Simulation summary

Ti2CaBaO6 (P4/mmm, tetragonal) / CHGNet 0.3.0+D3(BJ) (machine-learned potential) / V/N: 12.2 Å³ per atom
Y3BePS4 (P-43m, cubic) / PW91 / V/N: 22.5 Å³ per atom
Zn6AgAu (R-3m, rhombohedral), pressurized to 2.5 GPa / PET-OMat-S (machine-learned potential) / V/N: 15.2 Å³ per atom
Sr2TiRuO6 (P4/mmm), +1.5% biaxial strain in the (001) plane / DFT (PBE) / V/N: 12.5 Å³ per atom
Tl2PBr (P4/mmm, tetragonal) / DFT (PBE) / V/N: 27.9 Å³ per atom
HgSiNP (P3m1, trigonal) / optB88-vdW / V/N: 17.8 Å³ per atom
Ga3AsSb2 (Imm2, orthorhombic), uniaxial strain ∥ [010]: +0.5% / BLYP / V/N: 30.2 Å³ per atom
Sn2STe (Cm) / PET-MAD-S 1.6 (machine-learned potential) / V/N: 29.4 Å³ per atom
CdZnTe2 (P3m1), +0.8% biaxial strain in the (0001) plane / DFT (PBEsol) / V/N: 31.1 Å³ per atom
CuGa2 (Fm-3m, cubic) / r2SCAN meta-GGA / V/N: 15.9 Å³ per atom; vs experimental value: CuGa2 (P4/mmm): volume = 15.59 Å³/atom (diffraction)
Cd4SSeTe2 (P3m1, trigonal), -0.75% isotropic strain within the (0001) plane / DFT (PBE) / V/N: 31.4 Å³ per atom
LiIn3 (Pm-3m) / PW91 / V/N: 24.3 Å³ per atom
AuKSeO6 (P312, trigonal), pressurized to 4 GPa / DFT (PBE) / V/N: 14.3 Å³ per atom
ZnTaScAs (Pmmn, orthorhombic) / DFT (PBEsol) / V/N: 18.2 Å³ per atom
Al7P6As (Cm, monoclinic) / GFN1-xTB (tight binding) / V/N: 21.5 Å³ per atom
wurtzite GaAs (P63mc), +1.2% uniaxial strain along [0001] / DFT (PBEsol) / V/N: 22.8 Å³ per atom; vs experimental value: unstrained GaAs (F-43m): volume = 22.59 Å³/atom (diffraction)
cubic Laves phase Zn2Mg / DFT (PBE) / V/N: 16.7 Å³ per atom; vs experimental value: Zn2Mg (P63/mmc): volume = 16.23 Å³/atom (diffraction)
Ta2MoSi6 (I4/mmm) / DFT-LDA / V/N: 13.8 Å³ per atom
TaFeP2I2 (P-6m2, hexagonal), +1.6% isotropic strain within the (0001) plane / PBE+D3(BJ) / V/N: 21.0 Å³ per atom
HfSi5N8 (F-43m, cubic) / DFT (PBEsol) / V/N: 9.1 Å³ per atom
ZrTiO4 (R-3m, rhombohedral) / SevenNet-0+D3(BJ) (machine-learned potential) / V/N: 10.2 Å³ per atom
Li4Au2SiSn (R3m, rhombohedral) / revPBE / V/N: 16.3 Å³ per atom
SnHgCdSe4 (I-4, tetragonal) / DFT (PBEsol) / V/N: 27.5 Å³ per atom
GeSiO4 (P-42_1m, tetragonal) / LAK / V/N: 8.7 Å³ per atom